{"compound": "gallium aluminum arsenide Ga4AlAs5", "space_group": "Cm", "system": "neutral arsenic vacancy (site 3 of 5), simulation box of 30 atoms", "method": "HSE06", "computed largest spacing between adjacent energy levels near the Fermi level [eV]": 0.888, "computed E_LUMO − E_HOMO [eV]": 0.020, "total magnetic moment per cell [μ_B]": 1, "largest atomic spin magnetic moment [μ_B]": 0.163, "measured": "Al0.2Ga0.8As (alloy, F-43m): band gap = 1.76 eV (film, low temperature, -400 mV bias, photocurrent onset)"}
{"compound": "yttrium orthotantalate", "space_group": "P21", "system": "neutral interstitial yttrium, simulation box of 24 atoms", "method": "PBE0@PBE", "computed largest spacing between adjacent energy levels near the Fermi level [eV]": 3.028, "computed E_LUMO − E_HOMO [eV]": 1.640, "total magnetic moment per cell [μ_B]": 1, "largest atomic spin magnetic moment [μ_B]": 0.345, "measured": "undoped YTaO4 (phase not stated): optical gap = 5.1 eV (absorbance spectrum)"}
{"compound": "SnSi7Ge8", "space_group": "P1", "system": "neutral silicon vacancy (site 5 of 7), simulation box of 32 atoms", "method": "GFN1-xTB (tight binding)", "computed largest spacing between adjacent energy levels near the Fermi level [eV]": 0.259, "computed E_LUMO − E_HOMO [eV]": 0.000}
{"compound": "BiSbTe3", "space_group": "Pmc21", "method": "r2SCAN+D4", "computed largest spacing between adjacent energy levels near the Fermi level [eV]": 0.513, "computed E_LUMO − E_HOMO [eV]": 0.513}
{"compound": "Al3In3P4As2", "space_group": "Cm", "system": "neutral antisite aluminum on the indium sublattice (next to 4 P), simulation box of 36 atoms", "method": "PBE", "computed largest spacing between adjacent energy levels near the Fermi level [eV]": 1.468, "computed E_LUMO − E_HOMO [eV]": 1.468}
{"compound": "thallous hexafluorophosphate", "space_group": "R-3m", "system": "lead-for-thallium substitution, ε_biaxial = -1%, strain plane (0001) in the ordered-cell basis, doping level 1/4", "method": "HSE06@PBE", "computed largest spacing between adjacent energy levels near the Fermi level [eV]": 4.998, "computed E_LUMO − E_HOMO [eV]": 1.366, "total magnetic moment per cell [μ_B]": 1, "largest atomic spin magnetic moment [μ_B]": 0.250}
{"compound": "LaSi2TaO8", "space_group": "I-4m2", "system": "neutral silicon vacancy (site 2 of 2), simulation box of 48 atoms", "method": "HSE06@PBE", "computed largest spacing between adjacent energy levels near the Fermi level [eV]": 4.232, "computed E_LUMO − E_HOMO [eV]": 4.232}
{"compound": "tungsten molybdenum selenide WMoSe4", "space_group": "P-3m1", "method": "LDA", "computed largest spacing between adjacent energy levels near the Fermi level [eV]": 0.708, "computed E_LUMO − E_HOMO [eV]": 0.708, "measured": "Mo0.5W0.5Se2 (monolayer, P63/mmc): optical gap = 1.57 eV (monolayer, 300 K, photoluminescence)"}
{"compound": "Sb2WO6", "space_group": "P-1", "method": "HSE06", "computed largest spacing between adjacent energy levels near the Fermi level [eV]": 1.643, "computed E_LUMO − E_HOMO [eV]": 1.643, "measured": "Sb2WO6 (P-1): band gap = 2.38 eV (nanostructure, UV-vis absorption edge of a suspension)"}
{"compound": "WMo3S7Se", "space_group": "P3m1", "method": "GFN1-xTB (tight binding)", "computed largest spacing between adjacent energy levels near the Fermi level [eV]": 0.225, "computed E_LUMO − E_HOMO [eV]": 0.225}
{"compound": "kyanite (Al2SiO5)", "space_group": "P-1", "method": "HSE06@PBE", "computed largest spacing between adjacent energy levels near the Fermi level [eV]": 7.343, "computed E_LUMO − E_HOMO [eV]": 7.343, "measured": "band gap = 9.4 eV (kyanite, 300 K, normal-incidence specular reflectance)"}
{"compound": "AlNbO4", "space_group": "Pbcn", "system": "neutral O interstitial, 48-atom cell", "method": "HSE06", "computed largest spacing between adjacent energy levels near the Fermi level [eV]": 4.129, "computed E_LUMO − E_HOMO [eV]": 4.129}
{"compound": "silver chromium disulfide", "space_group": "R3m", "system": "neutral sulfur vacancy (6-fold site), biaxially strained by -2% in the (0001) plane, cell of 28 atoms", "method": "PBEsol0", "computed largest spacing between adjacent energy levels near the Fermi level [eV]": 1.800, "computed E_LUMO − E_HOMO [eV]": 1.800, "total magnetic moment per cell [μ_B]": 21, "largest atomic spin magnetic moment [μ_B]": 2.833}
{"compound": "indium gallium aluminum oxide InGa2AlO6", "space_group": "R3", "method": "HSE06@PBE", "computed largest spacing between adjacent energy levels near the Fermi level [eV]": 4.332, "computed E_LUMO − E_HOMO [eV]": 4.332}
{"compound": "Ge2SiN4", "space_group": "Imma", "method": "HSE06@PBE", "computed largest spacing between adjacent energy levels near the Fermi level [eV]": 3.446, "computed E_LUMO − E_HOMO [eV]": 3.446}
{"compound": "Al2PAs", "space_group": "R3m", "system": "Sn substituting for Al (next to 3 As and 1 P), 1 in 16", "method": "r2SCAN", "computed largest spacing between adjacent energy levels near the Fermi level [eV]": 1.377, "computed E_LUMO − E_HOMO [eV]": 0.000}
{"compound": "lead zirconate titanate 50/50", "space_group": "P4mm", "method": "PBE", "computed largest spacing between adjacent energy levels near the Fermi level [eV]": 2.434, "computed E_LUMO − E_HOMO [eV]": 2.434}
{"compound": "Ga3AlN2P2", "space_group": "Cm", "method": "r2SCAN", "computed largest spacing between adjacent energy levels near the Fermi level [eV]": 0.728, "computed E_LUMO − E_HOMO [eV]": 0.728}
{"compound": "ScSbSeTe2", "system": "sheet", "method": "HSEsol", "computed largest spacing between adjacent energy levels near the Fermi level [eV]": 1.375, "computed E_LUMO − E_HOMO [eV]": 1.375}
{"compound": "caesium nickel chloride", "space_group": "P63/mmc", "system": "copper-for-nickel substitution, 25% Cu-doped", "method": "PBEsol", "computed largest spacing between adjacent energy levels near the Fermi level [eV]": 2.504, "computed E_LUMO − E_HOMO [eV]": 0.119, "measured": "undoped CsNiCl3 (P63/mmc): optical gap = 3.51 eV (powder, diffuse reflectance)"}
{"compound": "Ge2STe", "space_group": "Pm", "system": "antimony-for-germanium substitution (2-fold site), ε_biaxial = +0.8%, strain plane (001) in the ordered-cell basis, doping level 1/16", "method": "PBE", "remark": "doubtful", "computed largest spacing between adjacent energy levels near the Fermi level [eV]": 0.256}
{"compound": "HfZr2SiO8", "space_group": "Cmmm", "system": "neutral hafnium vacancy, simulation box of 48 atoms", "method": "r2SCAN", "computed largest spacing between adjacent energy levels near the Fermi level [eV]": 2.270, "computed E_LUMO − E_HOMO [eV]": 0.304}
{"compound": "magnesium zinc oxide MgZn3O4", "space_group": "Amm2", "system": "aluminum-for-zinc substitution (site 2 of 2), substituted fraction x = 1/12", "method": "PBE", "computed largest spacing between adjacent energy levels near the Fermi level [eV]": 1.444, "computed E_LUMO − E_HOMO [eV]": 0.000, "measured": "Mg0.25Zn0.75O (alloy, wurtzite, P63mc): band gap = 3.8 eV (film, 300 K, optical absorption)"}
{"compound": "InGaSe2", "system": "Pb substituting for Ga in a sheet, 1 in 9", "method": "PBE", "computed largest spacing between adjacent energy levels near the Fermi level [eV]": 0.929, "computed E_LUMO − E_HOMO [eV]": 0.000}